Compound, Symmetry, System, Theory, Volume [Å³ per atom], experiment
Ag2SnSTe2, P3m1, -, HSE06 hybrid DFT, 24.4, -
LaScSe3, No. 62, -, DFT (PBEsol), 24.9, -
BiSbTe3, No. 10, at p = 1.5 GPa, SCAN+rVV10, 31.9, -
BaAgGe, No. 129, -, SOGGA, 26.0, -
A15 Ta, -, -, optB86b-vdW, 18.4, Ta (P-421m): volume = 18.34 Å³/atom (diffraction)
LaAgCdP2, No. 156, -, PET-OMAD-S (machine-learned potential), 21.5, -
NbVW, P-3m1, -, TM, 15.6, -
Sr2AuNi2, No. 71, -, AM05, 21.2, -
Ta3W2V, No. 123, -, DFT (PBEsol), 16.2, -
ScTiSi, No. 129, -, DFT (PBEsol), 17.6, -
SnTe2, I4/mmm, -, rev-vdW-DF2, 33.2, -
CuInSn, No. 216, -, DFT (PBEsol), 21.0, -
Sc2ZrIn, No. 123, under biaxial strain of -2% in the (001) plane, mBEEF, 22.8, -
Cu4AlGaS6, No. 8, under biaxial strain of -1.2% in the (001) plane, DFT (PBEsol), 17.5, -
Zr2Ge, No. 140, -, mBEEF, 19.7, -
L12 NbZn3, No. 221, -, DFT-LDA, 13.9, volume = 15.22 Å³/atom (diffraction)